Simulation summary

Calculations on Ge2N8Si3Sn [Pm, no. 6] with PBE yield a wavenumber of the lowest-lying optical phonon at the Brillouin zone centre (negative if imaginary) of 88.16 1/cm, a one-third of the trace of the high-frequency dielectric tensor of 4.987 and a long-wavelength index of refraction (isotropic average) of 2.233.
Calculations on α-Ga2O3 [R-3c] (+2.4% biaxial strain in the (0001) plane, other dimensions held) with r²SCAN yield a wavenumber of the lowest-lying optical phonon at the Brillouin zone centre (negative if imaginary) of 141.8 1/cm, a one-third of the trace of the high-frequency dielectric tensor of 4.181, a long-wavelength index of refraction (isotropic average) of 2.045 and a Δn (ne − no) of -0.047. Experimentally, Ga2O3 (R-3c) has a refractive index of 2.01 (film, 269 nm, at 633 nm, spectroscopic ellipsometry). Experimentally, unstrained Ga2O3 (α, corundum, R-3c) has an electronic permittivity of 3.69.
Calculations on LaLuO3 [P3m1, no. 156] with SevenNet-0+D3(BJ) (machine-learned potential) yield a wavenumber of the lowest-lying optical phonon at the Brillouin zone centre (negative if imaginary) of 92.32 1/cm.
Calculations on Rb2Ge2H5Br [P4/mmm] with PET-MAD-S 1.6 (machine-learned potential) yield a wavenumber of the lowest-lying optical phonon at the Brillouin zone centre (negative if imaginary) of -1516 1/cm.
Calculations on B2 MgAg [Pm-3m] (+3% uniaxial strain along [110]) with PBE yield a wavenumber of the lowest-lying optical phonon at the Brillouin zone centre (negative if imaginary) of 179.7 1/cm.
With SCC-DFTB (tight binding), we obtain for 4H-Ag (+0.75% uniaxial strain along [1-100]) a wavenumber of the lowest-lying optical phonon at the Brillouin zone centre (negative if imaginary) of 31.70 1/cm.
Calculations on Al3Cu2 [P-3m1, no. 164] with r²SCAN yield a wavenumber of the lowest-lying optical phonon at the Brillouin zone centre (negative if imaginary) of 129.7 1/cm.
With PBEsol, we obtain for W3MoO12 [Pmm2] a wavenumber of the lowest-lying optical phonon at the Brillouin zone centre (negative if imaginary) of -215.3 1/cm.
With PBE, we obtain for Al3Pt2 [P-3m1, no. 164] (-2.4% biaxial strain in the (0001) plane) a wavenumber of the lowest-lying optical phonon at the Brillouin zone centre (negative if imaginary) of 112.9 1/cm.
With PET-OMAD-S (machine-learned potential), we obtain for Si5Sn [Imm2, no. 44] (-2% biaxial strain in the (001) plane) a wavenumber of the lowest-lying optical phonon at the Brillouin zone centre (negative if imaginary) of 77.27 1/cm.
Calculations on HgMg2SeTe2 [P3m1, no. 156] (-1.2% biaxial strain in the (0001) plane) with PBEsol yield a wavenumber of the lowest-lying optical phonon at the Brillouin zone centre (negative if imaginary) of 23.55 1/cm.
With Tersoff (force field), we obtain for ordered Si0.5Ge0.5 [Pmma, no. 51] (+1% biaxial strain in the (001) plane, other dimensions held) a wavenumber of the lowest-lying optical phonon at the Brillouin zone centre (negative if imaginary) of 178.7 1/cm.